First-principles data

LaY4Cd5 [P4/mmm]; r2SCAN; D_calc 6.528 g/cm³; mean nearest-neighbour (NN) spacing 3.243 Å; lattice parameter a 3.758 Å; lattice parameter c 19.03 Å; mean distance between the Cd site and its first-shell neighbors 3.363 Å
trigonal yttrium scandium oxide (YSc2O3) [P-3m1, #164]; r2SCAN; ΔEf -3.11 eV/atom
orthorhombic Ti-Ta-Nb compound Ti2Ta3Nb3 [Immm, #71]; r2SCAN; ΔEf 0.03 eV/atom
rhombohedral strontium zirconium lead oxide (Sr2ZrPbO6) [R3, #146]; HSE06; theoretical electronic band gap 3.89 eV
orthorhombic YRu2BP [Cmcm, #63]; HISS; theoretical electronic band gap 0.00 eV
tetragonal V-Cr-Sn compound VCr5Sn2 [P-4m2, #115]; r2SCAN; ΔEf 0.37 eV/atom
trigonal MgMn7S4Se4 [P3m1, #156], lattice fixed to that of MgZn7S4Se4; PBEsol; total magnetic moment per atom 2.07 μB/atom
tetragonal calcium cadmium hydride (Ca2CdH6) [I4/mmm, #139]; RPA@r2SCAN; ΔEf -0.23 eV/atom
InGaAl4Sb4P2 [Cm]; PET-OMAD-S (machine-learned potential); volume 26.7 Å3/atom
cubic niobium gallium sulfide (Nb4GaS8) [F-43m, #216], under 2 GPa pressure; HSE06; theoretical electronic band gap 0.00 eV [expt.: Nb4GaS8 (cubic lacunar spinel, F-43m) at ambient pressure: band gap 0.13 eV (single crystal, 300 K, infrared reflectivity)]
ZnAl4As4S [R3m], -3.6% biaxial strain in the (0001) plane; PBEsol; electron band mass 0.33 m0
tetragonal vanadium antimonide (V2Sb) [I4/mmm, #139]; RPA@r2SCAN; ΔEf -0.14 eV/atom
tetragonal Mn-Fe-Sn compound MnFe2Sn [P4/mmm, #123], lattice fixed to that of MnFe2Al; TASK; total magnetic moment per atom 0.84 μB/atom [expt.: unstrained MnFe2Sn (P63/mmc): saturation moment per atom 1.468 μB (polycrystal, 10 K)]
orthorhombic scandium indium aluminum nitride (ScIn3AlN5) [Imm2, #44]; HSE06; ΔEf -0.54 eV/atom
monoclinic Li2Y2SiS6 [Cc, #9]; r2SCAN+SOC; ΔEf -1.69 eV/atom
Nb4Mo2Si3Ge [Cm]; PET-OMat-S (machine-learned potential); volume 15.8 Å3/atom